Calculated properties

monoclinic SnGe3Si2N8 (C2/m, #12), neutral missing germanium atom (VGe) (4-fold site), calculated in a cell of 28 atoms by GGA-PBEsol (remark: doubtful: the cell isn't fully relaxed) -> calculated largest eigenvalue gap in the neighborhood of the Fermi level 1.270 eV, calculated E_gap (HOMO-LUMO) 0.000 eV
rhombohedral SnSb2Te4 (R-3m, #166), iodine on the tellurium site (ITe) (3-fold site), 1 out of 16 by HSE -> calculated largest eigenvalue gap in the neighborhood of the Fermi level 0.563 eV, calculated E_gap (HOMO-LUMO) 0.000 eV
trigonal Mg2Zn6S7Se (P3m1, #156), indium on the zinc site (InZn) (site 3 of 6), 1 out of 18 by DD-PBE0 -> calculated largest eigenvalue gap in the neighborhood of the Fermi level 2.130 eV, calculated E_gap (HOMO-LUMO) 0.000 eV
trigonal AlB2P3 (P3m1, #156) by r2SCAN0 -> calculated largest eigenvalue gap in the neighborhood of the Fermi level 1.675 eV, calculated E_gap (HOMO-LUMO) 1.675 eV
hexagonal Ga3P2As (P6_3mc, #186), cadmium on the gallium site (CdGa) (next to 1 As and 3 P), 1 out of 24 by MN15 -> calculated largest eigenvalue gap in the neighborhood of the Fermi level 1.883 eV, calculated E_gap (HOMO-LUMO) 0.000 eV
zinc-blende ZnSe (F-43m), C substituting for Se, 6.25% C by HSE (remark: doubtful: the cells may be in different spin or electronic states, so their differences needn't come from the stated change) -> calculated largest eigenvalue gap in the neighborhood of the Fermi level 2.213 eV, net spin magnetic moment per cell 0.250 μ_B, highest spin moment of any atom 0.070 μ_B [experiment: undoped ZnSe (F-43m): band gap = 2.8 eV (bulk)]
monoclinic ZrTi2O6 (C2, #5), neutral interstitial zirconium (Zr_i), calculated in a cell of 36 atoms by evGW@r2SCAN -> calculated largest eigenvalue gap in the neighborhood of the Fermi level 3.608 eV, calculated E_gap (HOMO-LUMO) 2.169 eV
rhombohedral CaGa2As2O7 (R32, #155), sulfur on the oxygen site (SO) (2-fold site), x_S = 14.3% by HISS -> calculated largest eigenvalue gap in the neighborhood of the Fermi level 4.686 eV, calculated E_gap (HOMO-LUMO) 4.686 eV
Li2CoGeS4 (Pc), Cu substituting for Co, 1 in 4 by HSE -> calculated largest eigenvalue gap in the neighborhood of the Fermi level 1.721 eV, calculated E_gap (HOMO-LUMO) 1.234 eV, net spin magnetic moment per cell 10 μ_B, highest spin moment of any atom 2.584 μ_B
LuBiO3 (Pnma), Ti substituting for Bi, 25% Ti by HSE -> calculated largest eigenvalue gap in the neighborhood of the Fermi level 1.507 eV, calculated E_gap (HOMO-LUMO) 1.264 eV, net spin magnetic moment per cell 1 μ_B, highest spin moment of any atom 0.145 μ_B
rhombohedral GeSiC2 (R3m, #160) by HSEsol -> calculated largest eigenvalue gap in the neighborhood of the Fermi level 1.068 eV, calculated E_gap (HOMO-LUMO) 1.068 eV
monoclinic NaAuSe2 (P2_1/c, #14), neutral interstitial helium atom (He_i), calculated in a cell of 32 atoms by TM -> calculated largest eigenvalue gap in the neighborhood of the Fermi level 1.026 eV, calculated E_gap (HOMO-LUMO) 1.026 eV
orthorhombic aluminium orthophosphate (AlPO4) (Cmcm, #63) by GGA-PBEsol -> calculated largest eigenvalue gap in the neighborhood of the Fermi level 5.091 eV, calculated E_gap (HOMO-LUMO) 5.091 eV [experiment: AlPO4 (phase not stated): optical gap = 8.1 eV]
monoclinic lead oxymolybdate (Pb2MoO5) (C2/m, #12) by MS1 -> calculated largest eigenvalue gap in the neighborhood of the Fermi level 3.238 eV, calculated E_gap (HOMO-LUMO) 3.238 eV [experiment: band gap = 4.25 eV (single crystal, optical absorption edge)]
Ni2SiO4 (Fd-3m) by RS-DDH -> calculated largest eigenvalue gap in the neighborhood of the Fermi level 4.275 eV, calculated E_gap (HOMO-LUMO) 4.275 eV, highest spin moment of any atom 1.720 μ_B [experiment: Ni2SiO4 (Pnma): ordered moment = 2.03 μB (for Ni, 2 K, neutron powder diffraction)]
monoclinic InAl3As3Sb (Pm, #6), neutral missing arsenic atom (VAs) (next to 4 Al), calculated in a cell of 32 atoms by HISS -> calculated largest eigenvalue gap in the neighborhood of the Fermi level 0.413 eV, calculated E_gap (HOMO-LUMO) 0.344 eV, net spin magnetic moment per cell 1 μ_B, highest spin moment of any atom 0.141 μ_B
rhombohedral Ba2AuP (R3m, #160) by GGA-PBEsol -> calculated largest eigenvalue gap in the neighborhood of the Fermi level 0.740 eV, calculated E_gap (HOMO-LUMO) 0.740 eV
rhombohedral Sb2Se2Te (R3m, #160) by r²SCAN -> calculated largest eigenvalue gap in the neighborhood of the Fermi level 0.543 eV, calculated E_gap (HOMO-LUMO) 0.543 eV
chalcopyrite-type zinc silicon diphosphide, lead on the zinc site (PbZn), 1 out of 8 by HSE (remark: doubtful) -> calculated largest eigenvalue gap in the neighborhood of the Fermi level 0.499 eV, net spin magnetic moment per cell 0.000 μ_B [experiment: undoped ZnSiP2 (I-42d): band gap = 2.2 eV (approximate value)]
ilmenite-type magnesium metagermanate (R-3, #148), sodium on the magnesium site (NaMg), 1 out of 8 by HSE -> calculated largest eigenvalue gap in the neighborhood of the Fermi level 5.429 eV, calculated E_gap (HOMO-LUMO) 0.000 eV, net spin magnetic moment per cell 1 μ_B, highest spin moment of any atom 0.148 μ_B [experiment: undoped MgGeO3 (Pbca): optical gap = 5.68 eV (polycrystal, 295 K, diffuse reflectance)]
La4Ti3O12 (R-3), Sn substituting for La (6-fold site), 1 in 8 by HSE -> calculated largest eigenvalue gap in the neighborhood of the Fermi level 2.187 eV, calculated E_gap (HOMO-LUMO) 1.244 eV, net spin magnetic moment per cell 1 μ_B, highest spin moment of any atom 0.247 μ_B [experiment: La4Ti3O12 (R-3): optical gap = 3.9 eV (at an unstated temperature, from a diffuse-reflectance Tauc plot, on a powder)]
tetragonal LiCuAl2Se4 (I-42m, #121) by DD-r2SCANH -> calculated largest eigenvalue gap in the neighborhood of the Fermi level 2.916 eV, calculated E_gap (HOMO-LUMO) 2.916 eV
delafossite ScCuO2 (R-3m, #166), platinum on the scandium site (PtSc), 1 out of 7 by PBEsol+SOC -> calculated largest eigenvalue gap in the neighborhood of the Fermi level 1.188 eV, calculated E_gap (HOMO-LUMO) 0.000 eV [experiment: undoped ScCuO2 (3-layer polytype, R-3m): optical gap = 3.88 eV (powder, UV-vis absorption spectra)]
TiSiC2 (R3m), Hf substituting for Ti (site 2 of 2), 1 in 8 by HSE -> calculated largest eigenvalue gap in the neighborhood of the Fermi level 1.730 eV, calculated E_gap (HOMO-LUMO) 1.730 eV